crystal & space group & case & experimental value & method & remark & calculated widest band gap in the vicinity of the Fermi level [eV] & calculated HOMO-LUMO energy gap ΔE$_{HL}$ [eV] \\
\hline
TiS2I2 & - & V substituting for Ti in a sheet, 1 in 8 & - & GGA-PBEsol & - & 0.581 & 0.581 \\
zircon LuVO$_{4}$ & - & Cd-for-Lu substitution, 1/8 substitution & undoped LuVO4 (I41/amd): band gap = 3.8 eV (single crystal) & DD-r2SCANH & doubtful: the k-mesh, or the interpolation on it, may be too coarse & 4.540 & 0.480 \\
rhombohedral LaCoO$_{3}$ & - & Y-for-La substitution, 1/8 substitution & undoped LaCoO3 (rhombohedral distorted perovskite, R-3c): band gap = 0.6 eV & HSE & - & 2.726 & 2.726 \\
chalcopyrite ZnSiAs$_{2}$ & - & - & band gap = 1.7 eV (chalcopyrite, 298 K) & HSE & - & 1.819 & 1.819 \\
wurtzite-stannite Cu$_{2}$HgSiS$_{4}$ & - & As-for-Si substitution, 1/4 substitution & - & HSE & doubtful: a missing or small moment may come from starting with too little spin, or none & 0.855 & 0.000 \\
RbLaSiC$_{4}$N$_{8}$ & I$\bar{4}$, tetragonal & neutral N-site vacancy (3-fold site), supercell of 30 atoms & - & optB86b-vdW & - & 2.849 & 0.545 \\
Cu3PS2Se2 & Pmn21 & - & - & ωB97X & - & 6.162 & 6.162 \\
Pb$_{3}$SnS$_{4}$ & P2$_{1}$/m, monoclinic & - & - & HSE & - & 1.123 & 1.123 \\